Calculated properties

Calculations on orthorhombic Dy$_2$O$_2$(CO$_3$) (space group Cmcm, orthorhombic) with HSE06 yield an atomic volume of 12.1 Å^3/atom.
Calculations on orthorhombic magnesium indium oxide (space group Imma, orthorhombic) with r2SCAN+rVV10 yield an atomic volume of 12.4 Å^3/atom.
With r²SCAN, we obtain for Ag2BeGeO4 (space group Pc) an atomic volume of 11.9 Å^3/atom.
Calculations on Lu2WO6 (space group P212121) with r²SCAN yield an atomic volume of 12.4 Å^3/atom. Experiment gives Lu2WO6 (P2/c) a volume of 11.96 Å³/atom (300 K, diffraction).
With r²SCAN, we obtain for orthorhombic Sc$_3$AsS$_2$ (space group Immm, orthorhombic) an atomic volume of 18.7 Å^3/atom.
With r2SCAN+rVV10, we obtain for tetragonal Ta$_3$B$_2$ (space group P4/mbm, tetragonal) an atomic volume of 12.5 Å^3/atom.
Calculations on BiScO3 (space group C2/c) with r2SCAN+rVV10 yield an atomic volume of 13.6 Å^3/atom. Measurements on BiScO3 (C2) find a volume of 13.73 Å³/atom (diffraction).
Calculations on orthorhombic ScCrOS$_2$ (space group Pnma, orthorhombic) with r²SCAN yield an atomic volume of 15.5 Å^3/atom.
With r²SCAN, we obtain for triclinic SrNb$_4$O$_{10}$ (space group P1, triclinic) an atomic volume of 12.7 Å^3/atom.
With HSE06+D3, we obtain for rhombohedral Bi$_2$TeSe$_2$ (space group R3m, rhombohedral) an atomic volume of 28.8 Å^3/atom. In experiments on Bi2TeSe2 (R-3m), the volume is 29.43 Å³/atom (diffraction).
Calculations on SmAl3(BO3)4 (space group R32) with r2SCAN+rVV10 yield an atomic volume of 9.1 Å^3/atom.
Calculations on Fe2MoAl (space group Fm-3m) (no spin) with r²SCAN yield an atomic volume of 12.2 Å^3/atom.
Calculations on orthorhombic Ca$_2$ZnSi (space group Amm2, orthorhombic) with r²SCAN yield an atomic volume of 25.2 Å^3/atom.
With PBEsol, we obtain for Sc5Al4 (space group P63/mcm) an atomic volume of 19.9 Å^3/atom.
Calculations on Ta2O5 (space group C2) with r2SCAN+rVV10 yield an atomic volume of 10.9 Å^3/atom. When Ta2O5 (Pmmm) is measured, the volume is 12.73 Å³/atom (diffraction).
With r2SCAN+rVV10, we obtain for monoclinic NaAsTe$_2$ (space group C2, monoclinic) an atomic volume of 30.1 Å^3/atom.
With r2SCAN+U+rVV10, we obtain for huebnerite manganese tungstate an atomic volume of 11.5 Å^3/atom. When it is measured, the volume is 11.50 Å³/atom (diffraction).
With r2SCANh, we obtain for cubic cadmium peroxide an atomic volume of 12.4 Å^3/atom.
Calculations on monoclinic potassium neodymium tungstate (space group C2/m, monoclinic) with HSE06 yield an atomic volume of 14.0 Å^3/atom. In experiments on it, the volume is 13.91 Å³/atom (diffraction).
Calculations on tetragonal AgMg$_2$AlSe$_4$ (space group I$\bar{4}$2m, tetragonal) with HSE06 yield an atomic volume of 25.6 Å^3/atom.
With r2SCAN+rVV10, we obtain for orthorhombic Ag$_2$Se$_3$ (space group Fdd2, orthorhombic) an atomic volume of 24.7 Å^3/atom.
Calculations on yttrium hafnate pyrochlore with r2SCAN0 yield an atomic volume of 12.8 Å^3/atom.
Calculations on tetragonal Rb$_3$MgH$_5$ (space group I4/mcm, tetragonal) with r2SCAN+rVV10 yield an atomic volume of 20.6 Å^3/atom. As measured, Rb3MgH5 (P4/ncc) has a volume of 22.23 Å³/atom (diffraction).
Calculations on orthorhombic KCu$_2$VSe$_4$ (space group Ama2, orthorhombic) with r2SCAN+rVV10 yield an atomic volume of 23.9 Å^3/atom. In experiments on it, the volume is 24.37 Å³/atom (293 K, diffraction).